Calculated properties

According to DFT (PBEsol), Cu3TaSe3S in R3m, #160 has a density ρ of 6.190 g/cm³, a nearest-neighbor distance averaged over all atoms of 2.355 Å, a unit-cell parameter a of 7.793 Å, a lattice constant c of 9.801 Å, a mean interatomic distance between sulfur and its 4 nearest neighbouring atoms of 2.305 Å and a mean interatomic distance between selenium and its 4 nearest neighbouring atoms of 2.444 Å.
According to DFT (PBEsol), the calcium tin telluride Ca3SnTe4 in Pm-3m, #221 has a density ρ of 4.942 g/cm³, a nearest-neighbor distance averaged over all atoms of 3.157 Å, a unit-cell parameter a of 6.315 Å, a mean interatomic distance between tin and its 6 nearest neighbouring atoms of 3.157 Å and a mean interatomic distance between calcium and its 6 nearest neighbouring atoms of 3.157 Å.
According to DFT (PBE), Al4SbAs3 in P-43m has a density ρ of 3.752 g/cm³, a nearest-neighbor distance averaged over all atoms of 2.523 Å, a unit-cell parameter a of 5.859 Å, a mean interatomic distance between antimony and its 4 nearest neighbouring atoms of 2.629 Å and a mean interatomic distance between arsenic and its 4 nearest neighbouring atoms of 2.508 Å.
At the DFT (PBE) level, the barium strontium titanium telluride BaSrTi2Te6 in P-6m2, #187 shows a density ρ of 5.664 g/cm³, a nearest-neighbor distance averaged over all atoms of 2.986 Å, a unit-cell parameter a of 7.639 Å, a lattice constant c of 6.301 Å, a mean interatomic distance between barium and its 12 nearest neighbouring atoms of 3.810 Å and a mean interatomic distance between strontium and its 12 nearest neighbouring atoms of 3.805 Å.
According to r2SCAN+D3(BJ), Nb2MoWS4Se4 in Pm has a density ρ of 6.291 g/cm³, a nearest-neighbor distance averaged over all atoms of 2.458 Å, a unit-cell parameter a of 5.755 Å, a unit cell dimension b of 3.325 Å, a lattice constant c of 12.55 Å and a lattice angle β of the conventional cell of 90.46 °.
According to DFT (PBE), Mg6Al3BS12 in Pm, #6 has a density ρ of 2.308 g/cm³, a nearest-neighbor distance averaged over all atoms of 2.244 Å, a unit-cell parameter a of 6.032 Å, a unit cell dimension b of 11.08 Å, a lattice constant c of 6.709 Å and a lattice angle β of the conventional cell of 93.29 °.
As measured, LuTaO4 (P2/c) has a = 5.237, b = 5.424, c = 5.058 Å (M'-type fergusonite, P2/a, ceramic, P2/a setting, powder XRD, on the paper's own axes). As measured, LuTaO4 (phase not stated) has a density of 9.75 g/cm³. According to DFT (PBE), lutetium tantalate (LuTaO4) in P2/c, #13 has a density ρ of 9.239 g/cm³, a nearest-neighbor distance averaged over all atoms of 1.983 Å, a unit-cell parameter a of 5.006 Å, a unit cell dimension b of 5.755 Å, a lattice constant c of 5.248 Å and a lattice angle β of the conventional cell of 93.29 °.
According to DFT (PBEsol), Mg4SeSTe2 in Pm, #6 has a density ρ of 3.389 g/cm³, a nearest-neighbor distance averaged over all atoms of 2.568 Å, a unit-cell parameter a of 6.943 Å, a unit cell dimension b of 4.317 Å, a lattice constant c of 7.576 Å and a lattice angle β of the conventional cell of 90.07 °.
According to DFT (PBE), Li4GeS3O in Cmc21 has a density ρ of 2.375 g/cm³, a nearest-neighbor distance averaged over all atoms of 2.065 Å, a unit-cell parameter a of 9.503 Å, a unit cell dimension b of 8.784 Å, a lattice constant c of 7.122 Å and a mean interatomic distance between oxygen and its 5 nearest neighbouring atoms of 2.014 Å.
At the DFT (PBE) level, TiSiN2S in Cm, #8 shows a density ρ of 3.080 g/cm³, a nearest-neighbor distance averaged over all atoms of 1.859 Å, a unit-cell parameter a of 5.307 Å, a unit cell dimension b of 10.81 Å, a lattice constant c of 5.164 Å and a lattice angle β of the conventional cell of 98.01 °.
At the r2SCAN meta-GGA level, CaSbAsO6 in P312, #149 shows a density ρ of 4.918 g/cm³, a nearest-neighbor distance averaged over all atoms of 1.924 Å, a unit-cell parameter a of 5.059 Å, a lattice constant c of 5.068 Å, a mean interatomic distance between antimony and its 6 nearest neighbouring atoms of 1.985 Å and a mean interatomic distance between arsenic and its 6 nearest neighbouring atoms of 1.848 Å.
According to DFT (PBEsol), TaW in Pm-3m has a density ρ of 18.32 g/cm³, a nearest-neighbor distance averaged over all atoms of 2.779 Å, a mean interatomic distance between tungsten and its 8 nearest neighbouring atoms of 2.779 Å and a mean interatomic distance between tantalum and its 8 nearest neighbouring atoms of 2.779 Å.
According to DFT (PBEsol), TiSiN2O in Cm, #8 has a density ρ of 3.062 g/cm³, a nearest-neighbor distance averaged over all atoms of 1.722 Å, a unit-cell parameter a of 5.313 Å, a unit cell dimension b of 9.570 Å, a lattice constant c of 5.195 Å and a lattice angle β of the conventional cell of 99.87 °.
According to DFT (PBEsol), Sn3Si5 in I-42m has a density ρ of 5.263 g/cm³, a nearest-neighbor distance averaged over all atoms of 2.588 Å, a unit-cell parameter a of 7.295 Å, a lattice constant c of 5.888 Å, a mean interatomic distance between tin and its 6 nearest neighbouring atoms of 2.817 Å and a mean interatomic distance between silicon and its 6 nearest neighbouring atoms of 2.751 Å.
According to DFT (PBE), Cu12Sn2SiGe in Fmm2, #42 has a density ρ of 8.397 g/cm³, a nearest-neighbor distance averaged over all atoms of 2.587 Å, a unit-cell parameter a of 8.488 Å, a unit cell dimension b of 11.06 Å, a lattice constant c of 9.278 Å and a mean interatomic distance between germanium and its 12 nearest neighbouring atoms of 2.668 Å.
According to DFT (PBEsol), HfZrO4 in Pc has a density ρ of 8.057 g/cm³, a nearest-neighbor distance averaged over all atoms of 2.074 Å, a unit-cell parameter a of 5.105 Å, a unit cell dimension b of 5.186 Å, a lattice constant c of 5.270 Å and a lattice angle β of the conventional cell of 99.59 °.
At the DFT (PBEsol) level, Y2Sc2InGaN6 in C2, #5 shows a density ρ of 6.030 g/cm³, a nearest-neighbor distance averaged over all atoms of 2.199 Å, a unit-cell parameter a of 5.661 Å, a unit cell dimension b of 9.764 Å, a lattice constant c of 5.662 Å and a lattice angle β of the conventional cell of 109.3 °.
Experiment gives ZrRuP (P-62m) a = 6.459, c = 3.778 Å (powder X-ray diffraction). According to DFT (PBE), h-ZrRuP in P-62m has a density ρ of 8.045 g/cm³, a nearest-neighbor distance averaged over all atoms of 2.551 Å, a unit-cell parameter a of 6.469 Å, a lattice constant c of 3.815 Å and a mean interatomic distance between zirconium and its 11 nearest neighbouring atoms of 2.862 Å.
At the DFT (PBEsol) level, GaAlAsP in I2_12_12_1, #24 shows a density ρ of 3.912 g/cm³, a nearest-neighbor distance averaged over all atoms of 2.388 Å, a unit-cell parameter a of 5.564 Å, a unit cell dimension b of 5.564 Å, a lattice constant c of 11.11 Å and a mean interatomic distance between phosphorus and its 4 nearest neighbouring atoms of 2.369 Å.
According to DFT (PBE), Y4PN3 in Pm-3m, #221 has a density ρ of 5.256 g/cm³, a nearest-neighbor distance averaged over all atoms of 2.568 Å, a unit-cell parameter a of 5.135 Å, a mean interatomic distance between nitrogen and its 6 nearest neighbouring atoms of 2.568 Å and a mean interatomic distance between phosphorus and its 6 nearest neighbouring atoms of 2.568 Å.
At the DFT (PBEsol) level, Ga4SbP3 in P-43m, #215 shows a density ρ of 4.651 g/cm³, a nearest-neighbor distance averaged over all atoms of 2.410 Å, a unit-cell parameter a of 5.606 Å, a mean interatomic distance between phosphorus and its 4 nearest neighbouring atoms of 2.390 Å and a mean interatomic distance between antimony and its 4 nearest neighbouring atoms of 2.550 Å.
According to DFT (PBEsol), Fe3Co3PdPt2Ni3 in Pm has a density ρ of 11.85 g/cm³, a nearest-neighbor distance averaged over all atoms of 2.476 Å, a unit-cell parameter a of 6.938 Å, a unit cell dimension b of 2.616 Å, a lattice constant c of 8.586 Å and a lattice angle β of the conventional cell of 113.8 °.
At the DFT (PBEsol) level, the vanadium tantalum niobium oxide V2TaNbO8 in Imm2, #44 shows a density ρ of 6.442 g/cm³, a nearest-neighbor distance averaged over all atoms of 1.964 Å, a unit-cell parameter a of 6.624 Å, a unit cell dimension b of 6.629 Å, a lattice constant c of 5.914 Å and a mean interatomic distance between niobium and its 6 nearest neighbouring atoms of 1.997 Å.
At the DFT (PBE) level, Ga4Sb3P in P-43m, #215 shows a density ρ of 5.095 g/cm³, a nearest-neighbor distance averaged over all atoms of 2.542 Å, a unit-cell parameter a of 6.037 Å and a mean interatomic distance between antimony and its 4 nearest neighbouring atoms of 2.667 Å.